First-principles data

When Th3N4 (thorium(IV) nitride) (R-3m) is calculated with DFT-PBE, the V/N is 17.1 A^3/atom. When it is measured, the volume is 16.94 Å³/atom (diffraction).
We ran DFT-r2SCAN on Li2BaMg2Si2 (R-3m) and found that its V/N is 22.5 A^3/atom. As measured, it has a volume of 22.52 Å³/atom (293 K, diffraction).
When Ti5VGe2B (Amm2) is calculated with DFT-r2SCAN, the V/N is 14.6 A^3/atom.
When NaCu6O8 (Fm-3m) is calculated with DFT-r2SCAN, the V/N is 12.3 A^3/atom.
We ran DFT-PBEsol on CoB (cobalt monoboride) (Pnma) and found that its V/N is 7.5 A^3/atom. As measured, it has a volume of 7.86 Å³/atom (diffraction).
We ran r2SCAN+rVV10 on BiAl2AsO6 (P-3) and found that its V/N is 13.3 A^3/atom.
We ran DFT-r2SCAN on Ho4OsZn3 (Im-3m) and found that its V/N is 20.9 A^3/atom.
We ran r2SCAN+rVV10 on KTiF4 (P4/mmm) and found that its V/N is 16.4 A^3/atom.
When Ga4B9N9Se4 (P3m1) is calculated with r2SCAN+rVV10, the V/N is 14.0 A^3/atom.
When KNaMo2F6 (I4/mmm) is calculated with r2SCAN+U, the V/N is 18.0 A^3/atom.
We ran HSEsol on BiCuTeBr2 (P-3m1) and found that its V/N is 30.1 A^3/atom.
We ran r2SCAN+U on Mn3Pd7O20 (P2/m) and found that its V/N is 11.1 A^3/atom.
We ran DFT-r2SCAN on Rb2BaHfO4 (P2/c) and found that its V/N is 18.3 A^3/atom.
When Mg2PtZnIn2 (F222) is calculated with DFT-PBE, the V/N is 20.1 A^3/atom.
When WMnCo6 (P-6m2) is calculated with DFT-r2SCAN, the V/N is 11.5 A^3/atom.
When RbBF4 (rubidium tetrafluoroborate) (R3m) is calculated with DFT-r2SCAN, the V/N is 15.6 A^3/atom. As measured, RbBF4 (Pnma) has a volume of 15.61 Å³/atom (diffraction).